DFT results

With HISS, we obtain for Ag2LaMgZn2 in P-3m1 a calculated band gap Eg of 0.0 eV.
Calculations on AgAu2In2Sn in P-4m2 with rMS-RPBEl yield an average volume per atom of 23 A^3/atom.
With r2SCAN+D3(BJ), we obtain for AsCl3Mg3 in Pm-3m an average volume per atom of 21 A^3/atom.
Calculations on AlCuPt2 in Cmmm with r²SCAN yield a ΔHf of -0.7 eV/atom.
Calculations on PtMn in P4/mmm (-0.8% uniaxial strain along [001]) with HSE yield an average volume per atom of 15 A^3/atom. When unstrained PtMn (P4/mmm) is measured, the volume is 13.79 Å³/atom (diffraction).
With WC, we obtain for ClIO2Sc2 in P4mm a calculated band gap Eg of 2.0 eV.
With GGA-PBEsol, we obtain for Rb2NaBeF6 in Fm-3m a calculated band gap Eg of 0.0 eV.
Calculations on InNiSn in Ima2 with LDA (remark: doubtful: it includes the strain energy of another functional's geometry) yield a ΔHf of -0.2 eV/atom.
Calculations on Co5Si in Amm2 with GGA-PBEsol (remark: doubtful: it relaxed to a cell whose proportions differ from the given one's by over 8%) yield an average volume per atom of 10 A^3/atom.
Calculations on AuMoZr2 in Fm-3m (+1% biaxial strain in the (001) plane) with EAM (force field) yield a lowest zone-centre optic mode frequency (negative when imaginary) of 102.5 cm⁻¹.
With r²SCAN, we obtain for Ni3Rh in Pm-3m a theoretical density of 10.03 g cm⁻³, a mean nearest-neighbor separation of 2.537 Å, an a-axis lattice constant of 3.588 Å and an average Ni-site bond length (12 nearest neighbors) of 2.537 Å.
Calculations on F6InPV in P3 with LDA (remark: doubtful: it includes the strain energy of another functional's geometry) yield a ΔHf of -2.1 eV/atom.
With r2SCAN+D3(BJ), we obtain for CaSe2Zn in R-3m an average volume per atom of 22 A^3/atom.
With PET-MAD-S 1.6 (machine-learned potential), we obtain for ordered HfS1.5Se0.5 in Pm (remark: doubtful: it includes the strain energy of another functional's geometry) a ΔHf of -1.8 eV/atom.
Calculations on Ba2CaO6W in C2/m (+2% uniaxial strain along [001]) with r²SCAN yield a calculated band gap Eg of 3.3 eV. Experiment gives unstrained Ba2CaO6W (I4/m) an optical gap of 3.6 eV (at room temperature, from the onset of optical absorption).
Calculations on In3LaPt in Fmm2 with r²SCAN yield an average volume per atom of 25 A^3/atom.